Computed values

Crystal	Space group	Case	measured	Theory	Remark	Result
Ga₂Al₂P₃Sb	P3m1	-	-	r2SCAN+D3(BJ)	-	formation energy -0.46 eV/atom
MgCd₄S₃Se₂	P1	Se_{S}[0] (next to 1 Cd and 3 Mg), 30-atom host supercell, chemical potentials taken from the elemental phases	-	DFT-HSE06	doubtful: it includes the strain energy of another functional's geometry	E_f 0.16 eV
Y₂PtSi	P2₁/m	-	-	DFT-r2SCAN	-	formation energy -1.15 eV/atom
ScInGa₂O₆	Imm2	-	-	MACE-MPA-0 (machine-learned potential)	-	B0 165 GPa
FeSb₂(010) slab	Pnnm	d_slab = 6.4 Å	-	DFT-PBEsol	-	magnetization M 0.48 μ_B/atom
Ba₂Sc₂O₅	P4/mmm	Ti_{Sc}, 1/8 substitution	-	GAM	doubtful	net magnetic moment of the simulation cell (spin only) 0.185 μB; maximum local spin moment 0.011 μB
V₂WSi₆(001) slab	C222	d_slab = 12.7 Å	-	DFT-r2SCAN	-	γ_surf 2.11 J m-2
Y₅PtAu₄(101) slab	P4/mmm	d_slab = 10.4 Å	-	DFT-r2SCAN	-	electronic DOS in a window of about ±0.2 eV centered on the Fermi energy 0.614 states/eV per atom
NbW3S6Se2	P-6m2	neutral Se-on-S antisite (site 1 of 3), 36-atom cell	-	r2SCAN+rVV10	-	electronic DOS in a window of about ±0.4 eV centered on the Fermi energy 0.213 states/eV per atom
RuSeTe	P213	(001) surface, 9.2 Å film	-	DFT-HSE06	-	calculated minimum direct band gap 1.300 eV
ZrCoSi₃(100) slab	Cmmm	d_slab = 3.8 Å	-	PBEsol+SOC	doubtful: it includes the strain energy of another functional's geometry	γ_surf 2.02 J m-2
Ba₂SrO₃	Fddd	S_{O} (site 1 of 2), 1/12 substitution	-	DFT (LDA)	doubtful: it includes the strain energy of another functional's geometry	energy of substitution 2.12 eV
FeIr₄Rh₃	C2/m	-	-	PET-OMat-S (machine-learned potential)	-	G_VRH 141.6 GPa; E_VRH 341.1 GPa; VRH Poisson's ratio 0.204; longitudinal sound velocity vl (polycrystalline) 4.776 km s⁻¹; transverse acoustic velocity vT in polycrystalline form 2.911 km s⁻¹; ΘD (elastic) 396.4 K
rhombohedral MoS₂	-	As_{S} (site 1 of 2), 12.5% As substitution	-	r2SCAN+D3(BJ)	-	a-axis lattice constant 3.208 Å; c-axis length 17.77 Å; ⟨dNN⟩ (dopant site, 3-fold coordination) 2.523 Å; per-atom volume change ΔV/V0 -1.428 %
double perovskite In₂MnNiO₆(010) slab	-	d_slab = 8.0 Å	-	r2SCAN+rVV10	-	magnetization M 0.50 μ_B/atom
SrPd₂Al(010) slab	Pmmn	d_slab = 3.4 Å	-	mBEEF	doubtful: it includes the strain energy of another functional's geometry	γ_surf 1.20 J m-2
Y2MnSnO6	R3	Bi substituting for Y (site 2 of 2), 1 in 8	-	PBEsol+DMFT	-	maximum PM-phase persistent d-shell moment 4.828 μB; maximum equal-time d-shell moment 4.845 μB
HfNiSi₂	P4/nmm	-	-	TM	doubtful: it includes the strain energy of another functional's geometry	formation energy -0.74 eV/atom
IrCuAl₂	Cmme	Al_{Cu}[0], 32-atom host supercell, chemical potentials taken from the elemental phases	-	r2SCAN+SOC	-	E_f 1.41 eV
Fe3Co2NiGe3	Amm2	-	-	HSE12	-	magnetization M 1.26 μ_B/atom
BaAgSn	P4/nmm	-	-	DFT-r2SCAN	-	atomic volume 31.8 A^3/atom
NpN	Fm-3m	(001) surface, 14.4 Å film	-	DFT (LDA)	-	E_vac − EF 2.86 eV
Al₂BP₃(100) slab	Imm2	d_slab = 3.6 Å	-	DFT-HSE06	-	calculated energy gap 2.66 eV
ordered Sn₀.₈Ge₀.₂Te(100) slab	I4	d_slab = 14.7 Å	-	DFT (LDA)	-	calculated energy gap 0.63 eV
Ca3Cu2O5	Immm	(010) surface, 5.7 Å film	-	DFT-PBEsol	-	γ_surf 1.22 J m-2
Mn₂Ga₅	P4/mbm	-	saturation moment per atom 0.3871 μB (magnetisation measurement)	DFT-r2SCAN	-	magnetization M 0.74 μ_B/atom
FrCu3S2	P-3m1	neutral S-on-Cu antisite, 36-atom cell	-	DFT-HSE06	doubtful	net magnetic moment of the simulation cell (spin only) 1 μB
V₂MoFe	P4/mmm	Mo_{V}[0], 32-atom host supercell, chemical potentials taken from the elemental phases	-	r2SCAN+rVV10	-	E_f 0.82 eV
Cs3F2Cl	P-3m1	(10-10) surface, 11.4 Å film	-	DFT-PBEsol	-	calculated minimum direct band gap 4.210 eV
Ba₈Pt₂Pd₃	C2/m	-	-	HISS	-	electronic DOS in a window of about ±0.4 eV centered on the Fermi energy 0.448 states/eV per atom
BaMg₃Ga₂(100) slab	C2/m	d_slab = 7.7 Å	-	DFT-r2SCAN	-	γ_surf 0.70 J m-2
RbAuTe	P6₃/mmc	As_{Te}, 1/8 substitution	-	DFT-HSE06	doubtful	net magnetic moment of the simulation cell (spin only) 0.000 μB; maximum local spin moment 0.000 μB